crystal & symmetry & system & measured & functional & remark & result \\
\hline
SnNb2O6 & C2/c & - & SnNb2O6 (C2/c): a = 17.12 Å (film, 20 nm, X-ray diffraction, on the paper's own axes) & PBE+D3 & - & a-axis lattice constant 17.176 Å; b-axis length 4.893 Å; c-axis lattice parameter 5.603 Å; β 91.41 degrees \\
scheelite GdLiF4 & - & - & - & rev-vdW-DF2 & - & net spin moment 1.17 μB/atom \\
bixbyite Y2O3 & - & - & formation enthalpy = -1905.3 kJ/mol (298 K) & GGA-PBE & - & enthalpy of formation -3.58 eV/atom \\
eitelite Na2MgC2O6 & - & - & volume = 10.52 Å³/atom (diffraction) & rev-vdW-DF2 & - & volume 10.5 A^3/atom \\
mullite-type Mn2BiO5 & - & - & - & optB86b-vdW & - & Mn spin magnetic moment m_s 2.97 μB \\
BaNd2Ti3O10 & P21/m & on the r2SCAN+D4 structure & - & r²SCAN & it relaxed far from the starting structure & ε_inf 4.90 \\
V6O13 & C2/m & - & - & PBE0 & - & rigidity modulus μ of the isotropic aggregate 74.5 GPa; isotropic Young's modulus 196 GPa; ν_iso 0.313; single-crystal elastic constant C11 307 GPa; single-crystal elastic constant C12 141 GPa; single-crystal elastic constant C13 92.4 GPa \\
orthorhombic VCuLiO4 & - & - & a = 5.652, b = 5.81, c = 8.75 Å (diffraction, on the paper's own axes) & PBE0 & - & a-axis lattice constant 5.616 Å; b-axis length 5.753 Å; c-axis lattice parameter 8.886 Å \\
orthorhombic CuGeO3 & - & - & - & B3LYP & in its own antiferromagnetic order & net spin moment 0.00 μB/atom \\
orthorhombic IrSi & - & - & volume = 13.99 Å³/atom (diffraction) & HSE & - & volume 13.9 A^3/atom \\
Nb2SnC MAX phase & P63/mmc & - & - & BLYP & - & enthalpy of formation -0.30 eV/atom \\
MnV2O4 & Fd-3m & - & - & vdW-DF3-opt2 & - & enthalpy of formation -2.21 eV/atom \\
Cd3As2 & I41/acd & - & volume = 25.36 Å³/atom (100 K, diffraction) & r2SCAN+rVV10 & - & volume 25.5 A^3/atom \\
In2Ag2GeSe6 & Cc & - & band gap = 1.62 eV (100 K, optical absorption edge) & HSE06+D3 & - & theoretical direct gap E_g^dir 1.36 eV \\
C15 Fe2Zr & Fd-3m & - & shear modulus = 75.6 GPa (longitudinal and transverse sound velocities), Young's modulus = 186 GPa (polycrystal, sound velocities), Poisson's ratio = 0.26 (polycrystal, derived from the sound-velocity E and G of Okada et al.) & LDA & - & rigidity modulus μ of the isotropic aggregate 71.2 GPa; isotropic Young's modulus 192 GPa; ν_iso 0.345; single-crystal elastic constant C11 276 GPa; single-crystal elastic constant C12 172 GPa; single-crystal elastic constant C13 172 GPa \\
CsCl-type CsI & Pm-3m & - & C44 = 6.3 GPa (293 K) & GGA-PBEsol & - & single-crystal elastic constant C33 24.9 GPa; single-crystal elastic constant C44 7.2 GPa; single-crystal elastic constant C66 7.2 GPa \\
SnSr2S3F2 & Pnma & - & - & HSE06+D3 & - & theoretical direct gap E_g^dir 3.28 eV \\
ottemannite Sn2S3 & Pnma & - & a = 8.878, b = 3.751, c = 14.02 Å (diffraction, on the paper's own axes) & GGA-PBE & - & a-axis lattice constant 9.299 Å; b-axis length 3.799 Å; c-axis lattice parameter 14.445 Å \\
Sn4Ni3 & C2/m & - & volume = 17.86 Å³/atom (diffraction) & vdW-DF-cx & - & volume 17.6 A^3/atom \\
delafossite AlCuO2 & R-3m & - & electronic permittivity = 3.6 (single crystal, along c, refractive index from interference fringes) & GGA-PBEsol & - & ε_inf 5.74 \\
cubic SrF2 & Fm-3m & - & a = 5.8 Å (fluorite type) & HSEsol & - & a-axis lattice constant 5.737 Å \\
ordered Ba0.5Sr0.5TiO3 & Fm-3m & - & - & BEEF-vdW & - & volume 12.7 A^3/atom \\
ilmenite TiCoO3 & - & - & a = 5.066, c = 13.918 Å (ilmenite type, 298 K, X-ray diffraction) & r2SCAN0 & - & a-axis lattice constant 5.042 Å; c-axis lattice parameter 13.828 Å \\
KSbSe2 & P-1 & - & volume = 30.48 Å³/atom (diffraction) & vdW-DF-cx & - & volume 30.0 A^3/atom \\